compound, symmetry, observed, theory, result
α-aluminum oxyhydroxide, -, bulk modulus 145.3 GPa (ultrasonics by Haussühl), AM05, K_0 157 GPa
sodium lutetium sulfide, "R-3m, rhombohedral", -, PBE, heat of formation -1.8 eV atom⁻¹
alpha-CoI2, P-3m1, a = 3.96 Å, PBE+D3, unit-cell parameter a 3.854 Å; lattice parameter c 6.148 Å
hexagonal tantalum disilicide, -, -, revTPSS, net magnetization 0.0 μ_B/atom